Simulation summary

compound & symmetry & system & theory & calculated minimum direct energy gap [eV] & experimental value \\
\hline
wurtzite BeS & #186 & at 20 GPa & GW (G0W0@LDA) & 6.728 & - \\
TiSi$_{2}$O$_{6}$ & #5 & +1% biaxial strain in the (100) plane, other dimensions held & HSE06 & 6.056 & - \\
MgCdSn2O6 & R3 & +0.75% biaxial strain in the (10-10) plane & PBEsol & 1.758 & - \\
CaLa2SnO6 & P21/c & - & PBEsol & 4.327 & - \\
In$_{2}$SiGeO$_{7}$ & #8 & - & PBE & 2.589 & - \\
GaAl3N4 & P3m1 & - & r²SCAN & 3.905 & GaAl3N4 (alloy, P63mc): band gap 5.2 eV (film, doped, 295 K, photoluminescence) \\
ScNbO4 & P-4m2 & on the lattice of YNbO4 & B3LYP & 3.671 & unstrained ScNbO4 (monoclinic wolframite-type, P2/c): band gap 4.8 eV (powder, UV-vis diffuse reflectance) \\
ordered Ti$_{0.5}$Hf$_{0.5}$SnO$_{4}$ & #2 & - & PBEsol & 2.030 & - \\